{"formula": "LiAlS₂", "sg": "P3m1, No. 156", "xc": "PET-OMat-S (machine-learned potential)", "elastic modulus C44 [GPa]": 15.17, "Hill-averaged Poisson ratio": 0.282, "longitudinal sound velocity vl (polycrystalline) [km s⁻¹]": 5.838, "aggregate shear-wave velocity VS [km s⁻¹]": 3.216, "Debye temperature (elastic) [K]": 392.4}
{"formula": "PbSnC2", "sg": "P-4m2", "xc": "GGA-PBEsol", "remark": "doubtful", "elastic modulus C44 [GPa]": 98.80, "Hill-averaged Poisson ratio": 0.245, "longitudinal sound velocity vl (polycrystalline) [km s⁻¹]": 4.989, "aggregate shear-wave velocity VS [km s⁻¹]": 2.901, "Debye temperature (elastic) [K]": 372.8}
{"formula": "BiAl3O6", "sg": "R3", "xc": "SevenNet-0 (machine-learned potential)", "elastic modulus C44 [GPa]": 70.85, "Hill-averaged Poisson ratio": 0.276, "longitudinal sound velocity vl (polycrystalline) [km s⁻¹]": 6.561, "aggregate shear-wave velocity VS [km s⁻¹]": 3.650, "Debye temperature (elastic) [K]": 558.5}
{"formula": "LiAgBi₂O₆", "sg": "R32, No. 155", "xc": "MACE-MPA-0 (machine-learned potential)", "elastic modulus C44 [GPa]": 43.65, "Hill-averaged Poisson ratio": 0.341, "longitudinal sound velocity vl (polycrystalline) [km s⁻¹]": 4.235, "aggregate shear-wave velocity VS [km s⁻¹]": 2.080, "Debye temperature (elastic) [K]": 291.3}
{"formula": "SnCdZn₄O₆", "sg": "R3, No. 146", "xc": "CHGNet 0.3.0 (machine-learned potential)", "elastic modulus C44 [GPa]": 17.33, "Hill-averaged Poisson ratio": 0.382, "longitudinal sound velocity vl (polycrystalline) [km s⁻¹]": 4.517, "aggregate shear-wave velocity VS [km s⁻¹]": 1.975, "Debye temperature (elastic) [K]": 275.9}
{"formula": "SrLi₂Si₂", "sg": "I4/mmm, No. 139", "xc": "PET-OMat-S (machine-learned potential)", "elastic modulus C44 [GPa]": 39.73, "Hill-averaged Poisson ratio": 0.161, "longitudinal sound velocity vl (polycrystalline) [km s⁻¹]": 5.496, "aggregate shear-wave velocity VS [km s⁻¹]": 3.495, "Debye temperature (elastic) [K]": 412.3}
{"formula": "NbAs₂", "sg": "I4/mmm, No. 139", "xc": "MACE-MPA-0 (machine-learned potential)", "elastic modulus C44 [GPa]": 72.09, "Hill-averaged Poisson ratio": 0.279, "longitudinal sound velocity vl (polycrystalline) [km s⁻¹]": 6.037, "aggregate shear-wave velocity VS [km s⁻¹]": 3.344, "Debye temperature (elastic) [K]": 431.9}
{"formula": "Hf₃Si₃N₈", "sg": "R-3m, No. 166", "xc": "PET-MAD-S 1.6+D3(BJ) (machine-learned potential)", "elastic modulus C44 [GPa]": 79.49, "Hill-averaged Poisson ratio": 0.339, "longitudinal sound velocity vl (polycrystalline) [km s⁻¹]": 6.607, "aggregate shear-wave velocity VS [km s⁻¹]": 3.260, "Debye temperature (elastic) [K]": 496.2}
{"formula": "Li4AgBr5", "sg": "I4/mmm", "xc": "PET-MAD-S 1.6 (machine-learned potential)", "elastic modulus C44 [GPa]": 16.09}
{"formula": "W₅Mo₂N₇", "sg": "P-6m2, No. 187", "xc": "PET-OMat-S (machine-learned potential)", "elastic modulus C44 [GPa]": 89.29, "Hill-averaged Poisson ratio": 0.333, "longitudinal sound velocity vl (polycrystalline) [km s⁻¹]": 6.188, "aggregate shear-wave velocity VS [km s⁻¹]": 3.097, "Debye temperature (elastic) [K]": 475.1}
{"formula": "NiAgAl₂", "sg": "R-3m, No. 166", "xc": "EAM (force field)", "remark": "doubtful: it relaxed to a cell whose proportions differ from the given one's by over 8%", "elastic modulus C44 [GPa]": 27.50, "Hill-averaged Poisson ratio": 0.352, "longitudinal sound velocity vl (polycrystalline) [km s⁻¹]": 5.032, "aggregate shear-wave velocity VS [km s⁻¹]": 2.404, "Debye temperature (elastic) [K]": 322.9}
{"formula": "Pd", "sg": "Fm-3m", "xc": "GGA-PBEsol", "elastic modulus C44 [GPa]": 74.76, "experiment": "C44 72 GPa (single crystal)"}
{"formula": "ZrMoN₂", "sg": "P-6m2, No. 187", "xc": "PET-OMAD-S (machine-learned potential)", "elastic modulus C44 [GPa]": 131.9}
{"formula": "W₃Nb₃Co₇", "sg": "R3m, No. 160", "xc": "PET-OMat-S (machine-learned potential)", "elastic modulus C44 [GPa]": 84.26, "Hill-averaged Poisson ratio": 0.296, "longitudinal sound velocity vl (polycrystalline) [km s⁻¹]": 5.527, "aggregate shear-wave velocity VS [km s⁻¹]": 2.974, "Debye temperature (elastic) [K]": 417.7}
{"formula": "Fe₂PtPd", "sg": "I4/mmm, No. 139", "xc": "EAM (force field)", "elastic modulus C44 [GPa]": 91.54, "Hill-averaged Poisson ratio": 0.369, "longitudinal sound velocity vl (polycrystalline) [km s⁻¹]": 4.516, "aggregate shear-wave velocity VS [km s⁻¹]": 2.055, "Debye temperature (elastic) [K]": 293.4}
{"formula": "Zr₅Al₂C₃", "sg": "R-3m, No. 166", "xc": "SevenNet-l3i5 (machine-learned potential)", "elastic modulus C44 [GPa]": 75.04, "Hill-averaged Poisson ratio": 0.262, "longitudinal sound velocity vl (polycrystalline) [km s⁻¹]": 6.462, "aggregate shear-wave velocity VS [km s⁻¹]": 3.670, "Debye temperature (elastic) [K]": 475.5}
{"formula": "ordered CuIn₀.₅Al₀.₅O₂", "sg": "P-3m1, No. 164", "xc": "GGA-PBE", "elastic modulus C44 [GPa]": 26.23, "Hill-averaged Poisson ratio": 0.351, "longitudinal sound velocity vl (polycrystalline) [km s⁻¹]": 6.044, "aggregate shear-wave velocity VS [km s⁻¹]": 2.893, "Debye temperature (elastic) [K]": 421.3}
{"formula": "fcc Cu", "xc": "LDA", "elastic modulus C44 [GPa]": 98.26, "Hill-averaged Poisson ratio": 0.348, "longitudinal sound velocity vl (polycrystalline) [km s⁻¹]": 5.293, "aggregate shear-wave velocity VS [km s⁻¹]": 2.556, "Debye temperature (elastic) [K]": 385.2, "experiment": "C44 75 GPa (cubic, single crystal, 298 K), Poisson's ratio 0.343 (A1 (fcc)), longitudinal speed of sound 4759 m/s (fcc, bulk waves), transverse speed of sound 2325 m/s, or 2.325 km/s (298 K, annealed), Debye temperature 315 K (3-layer polytype, calorimetric, fitted where Cm = half of 3R)"}
{"formula": "Au₃PdSn₄", "sg": "P-3m1, No. 164", "xc": "MACE-MPA-0 (machine-learned potential)", "elastic modulus C44 [GPa]": 21.67}
{"formula": "ordered Sn₀.₂₅Si₁.₂₅Ge₀.₅C", "sg": "P3m1, No. 156", "xc": "PET-MAD-S 1.6 (machine-learned potential)", "elastic modulus C44 [GPa]": 68.92}
{"formula": "ordered Hg₀.₅Cd₀.₅S₀.₇₅Se₀.₂₅", "sg": "P3m1, No. 156", "xc": "PBE+D3", "elastic modulus C44 [GPa]": 11.42, "Hill-averaged Poisson ratio": 0.383, "longitudinal sound velocity vl (polycrystalline) [km s⁻¹]": 3.400, "aggregate shear-wave velocity VS [km s⁻¹]": 1.481, "Debye temperature (elastic) [K]": 166.7}
{"formula": "ordered Ge₀.₂₅Sn₀.₇₅", "sg": "P-4m2, No. 115", "xc": "GGA-PBE", "elastic modulus C44 [GPa]": 28.11}
{"formula": "RuFe3Si4", "sg": "R3", "xc": "GGA-PBEsol", "elastic modulus C44 [GPa]": 129.1}
{"formula": "Pb₂TaSnO₆", "sg": "P4/mmm, No. 123", "xc": "MACE-MPA-0 (machine-learned potential)", "elastic modulus C44 [GPa]": 46.41, "Hill-averaged Poisson ratio": 0.242, "longitudinal sound velocity vl (polycrystalline) [km s⁻¹]": 3.959, "aggregate shear-wave velocity VS [km s⁻¹]": 2.311, "Debye temperature (elastic) [K]": 314.6}
{"formula": "YIn2GaN4", "sg": "I4/mmm", "xc": "MACE-MPA-0 (machine-learned potential)", "elastic modulus C44 [GPa]": 105.6}
{"formula": "In₂GaPSb₂", "sg": "P3m1, No. 156", "case": "in the unit cell of In₂GaAsSb₂", "xc": "PET-OMat-S (machine-learned potential)", "elastic modulus C44 [GPa]": 20.17, "Hill-averaged Poisson ratio": 0.242, "longitudinal sound velocity vl (polycrystalline) [km s⁻¹]": 3.642, "aggregate shear-wave velocity VS [km s⁻¹]": 2.125, "Debye temperature (elastic) [K]": 220.8}
{"formula": "PtIrSi", "sg": "F-43m, No. 216", "xc": "PET-OMat-S (machine-learned potential)", "elastic modulus C44 [GPa]": 50.17, "Hill-averaged Poisson ratio": 0.333, "longitudinal sound velocity vl (polycrystalline) [km s⁻¹]": 4.727, "aggregate shear-wave velocity VS [km s⁻¹]": 2.367, "Debye temperature (elastic) [K]": 318.5}
{"formula": "TlIn₃As₄", "sg": "P3m1, No. 156", "xc": "SevenNet-0 (machine-learned potential)", "elastic modulus C44 [GPa]": 13.64}
{"formula": "Ta", "sg": "Im-3m, No. 229", "xc": "LDA", "elastic modulus C44 [GPa]": 75.59, "Hill-averaged Poisson ratio": 0.354, "longitudinal sound velocity vl (polycrystalline) [km s⁻¹]": 4.256, "aggregate shear-wave velocity VS [km s⁻¹]": 2.021, "Debye temperature (elastic) [K]": 261.5, "experiment": "C44 82.5 GPa (at 25 °C, by ultrasonic pulse superposition, on a single crystal), Poisson's ratio 0.342 (bcc, 298 K), longitudinal speed of sound 4.1 km/s (polycrystal, 293 K), transverse speed of sound 2.03 km/s, Debye temperature 240 K (calorimetric, limit at 0 K)"}
{"formula": "ordered In₀.₅GaAl₀.₅O₃", "sg": "R3, No. 146", "xc": "MACE-MPA-0+D3(BJ) (machine-learned potential)", "elastic modulus C44 [GPa]": 80.44, "Hill-averaged Poisson ratio": 0.301, "longitudinal sound velocity vl (polycrystalline) [km s⁻¹]": 7.104, "aggregate shear-wave velocity VS [km s⁻¹]": 3.789, "Debye temperature (elastic) [K]": 581.8}
{"formula": "InC", "sg": "Fm-3m", "xc": "GGA-PBE", "elastic modulus C44 [GPa]": 53.64, "Hill-averaged Poisson ratio": 0.300, "longitudinal sound velocity vl (polycrystalline) [km s⁻¹]": 5.215, "aggregate shear-wave velocity VS [km s⁻¹]": 2.785, "Debye temperature (elastic) [K]": 382.0}
{"formula": "Al4PAs3", "sg": "R3m", "xc": "PET-MAD-S 1.6 (machine-learned potential)", "elastic modulus C44 [GPa]": 36.25, "Hill-averaged Poisson ratio": 0.255, "estimated Vickers hardness (empirical correlation) [GPa]": 6.224, "longitudinal sound velocity vl (polycrystalline) [km s⁻¹]": 6.088, "aggregate shear-wave velocity VS [km s⁻¹]": 3.490, "Debye temperature (elastic) [K]": 410.0}